## aluminum arsenate (AlAsO4) (space group I-4, no. 82)
HSE06@PBE results
calculated Eg^dir: 6.383 eV

## cubic BAs (space group F-43m), +2.25% shear strain between [001] and [110]
GFN1-xTB (tight binding) results
calculated Eg^dir: 3.170 eV
observed: unstrained BAs (F-43m): smallest direct gap = 4.12 eV (298 K, ellipsometry)

## Na5LiS6 (space group Amm2, no. 38)
WC results
calculated Eg^dir: 1.527 eV

## cesium strontium fluoride (CsSrF3) (space group Pm-3m, no. 221)
HSE06@PBE results
calculated Eg^dir: 8.533 eV

## HfSnSi2O8 (space group P2, no. 3), +2% (010) biaxial strain, out-of-plane dimension fixed
PBE0@PBE results
calculated Eg^dir: 5.496 eV

## GaBP2 (space group R3m, no. 160), -4.5% (0001) biaxial strain
LAK results
calculated Eg^dir: 1.504 eV

## tin carbide (SnC) (space group P6_3mc, no. 186), [1-100]–[11-20] shear strain: +4.5%
DFT-LDA results
calculated Eg^dir: 0.862 eV

## LiInBr2 (space group P4/mmm, no. 123)
DFT (PBE) results
calculated Eg^dir: 1.611 eV

## scandium niobate (ScNbO4) (space group P-4m2, no. 115)
r2SCAN meta-GGA results
calculated Eg^dir: 2.545 eV
observed: ScNbO4 (monoclinic wolframite-type, P2/c): band gap = 4.8 eV (powder, UV-vis diffuse reflectance)

## MgSnN2 (space group R3m), on the lattice of MgGeN2
DFT (PBE) results
calculated Eg^dir: 0.175 eV
observed: unstrained MgSnN2 (alloy, Fm-3m): band gap = 2.3 eV

## MgCl2 (space group P42/mnm), -2% biaxial strain in the (001) plane
HSE06@PBE results
calculated Eg^dir: 6.033 eV
observed: unstrained MgCl2 (R-3m): band gap = 7.5 eV (estimated from Cl K X-ray emission and absorption spectra)

## SnSi5Ge6 (space group Pm, no. 6), uniaxially strained by +0.8% along [100]
HSE06@PBE results
calculated Eg^dir: 0.863 eV

## ordered Ga0.25Al0.75N (space group Cm, no. 8), -0.5% (001) biaxial strain
DFT (PBEsol) results
calculated Eg^dir: 3.500 eV
observed: Ga0.25Al0.75N (alloy, P63mc): band gap = 5.2 eV (film, doped, 295 K, photoluminescence)

## cuprous oxide (Cu2O) (space group Pn-3m, no. 224), +2.4% (001) biaxial strain, out-of-plane dimension fixed
GW (G₀W₀@PBE) results
calculated Eg^dir: 1.251 eV
observed: unstrained Cu2O (cuprite, Pn-3m): band gap = 2.2 eV

## ordered Mg0.25Zn0.75O (space group Cm, no. 8), +4.5% (001) biaxial strain
r2SCAN meta-GGA results
calculated Eg^dir: 1.473 eV
observed: Mg0.25Zn0.75O (alloy, wurtzite, P63mc): band gap = 3.8 eV (film, 300 K, optical absorption)

## TiSi2O6 (space group C222, no. 21)
HSEsol results
calculated Eg^dir: 6.065 eV